## ordered Mg₀.₅Cd₀.₅Te₀.₅Se₀.₅ in R3m, rhombohedral
HSE06 hybrid DFT results
calculated bandgap energy: 1.83 eV

## Si28B4C31 in P-43m
DD-RSH-CAM results
calculated bandgap energy: 1.53 eV

## KNa2PO4 in Pmn21
HSE06 hybrid DFT results
calculated bandgap energy: 6.00 eV

## YZrSi₂O₃N₃ in Cc, monoclinic
HSE06 hybrid DFT results
calculated bandgap energy: 4.24 eV

## CaMgTe₂ in R3̄m, rhombohedral
r²SCAN+rVV10 results
calculated bandgap energy: 2.16 eV

## palladium dioxide (PdO₂) in P3̄m1, trigonal
HSE06 hybrid DFT results
calculated bandgap energy: 2.58 eV

## MgP3Te in P21
HSE06 hybrid DFT results
calculated bandgap energy: 0.89 eV

## copper indium telluride (CuInTe₂) in I4̄2d, tetragonal
HSE06 hybrid DFT results
calculated bandgap energy: 0.97 eV
expt.: band gap = 0.95 eV (chalcopyrite, 298 K)

## RbAlTe₂ in I4/mcm, tetragonal
DD-RSH-CAM with spin-orbit coupling results
calculated bandgap energy: 2.78 eV

## Mg₂Ni₂Al₂O₉ in P3̄c1, trigonal
GW (G0W0@r²SCAN) results
calculated bandgap energy: 2.62 eV

## ordered Ta₀.₅Nb₀.₅Ni₂Zn in P4/mmm, tetragonal
r2SCAN meta-GGA results
calculated bandgap energy: 0.00 eV

## Ga₃B₁₇N₁₈ in Amm2, orthorhombic
HSE06 hybrid DFT results
calculated bandgap energy: 3.36 eV

## Ra₂HgSn in Fm3̄m, cubic
r2SCAN meta-GGA results
calculated bandgap energy: 0.26 eV

## ZnGa₂SiN₄ in I4̄2m, tetragonal
r²SCAN+rVV10 results
calculated bandgap energy: 3.01 eV

## rubidium lead fluoride (RbPbF₃) in Amm2, orthorhombic
r²SCAN+rVV10 results
calculated bandgap energy: 4.25 eV

## ordered BeGe₀.₅Si₀.₅N₂ in Pc, monoclinic
r2SCAN meta-GGA results
calculated bandgap energy: 5.21 eV

## Dy₉S₈F₁₁ in C2/m, monoclinic
HSE06 hybrid DFT results
remark: 4f levels left out
calculated bandgap energy: 2.20 eV

## TmOBr in R-3m
HSE06 hybrid DFT results
remark: 4f levels left out
calculated bandgap energy: 4.96 eV

## diamond cubic silicon in Fd3̄m, cubic
TASK results
calculated bandgap energy: 1.02 eV
expt.: band gap = 1.1 eV (diamond structure, 0 K)

## magnesium thioaluminate (MgAl₂S₄) in Fd3̄m, cubic
HSE06 hybrid DFT results
calculated bandgap energy: 3.50 eV
expt.: MgAl2S4 (Pnma): band gap = 4.33 eV (single crystal, 13 K, optical absorption)

## KCd₄P₃ in R3̄m, rhombohedral
HSE06 hybrid DFT results
calculated bandgap energy: 0.62 eV

## NaBiTeSe in F4̄3m, cubic
r²SCAN+rVV10 results
calculated bandgap energy: 1.59 eV

## Ca₅Ga₆O₁₄ in Cmc2₁, orthorhombic
DD-RSH-CAM with spin-orbit coupling results
calculated bandgap energy: 6.79 eV

## In₂GaAsSe₃ in P3m1, trigonal
HSE06+D3 results
calculated bandgap energy: 1.28 eV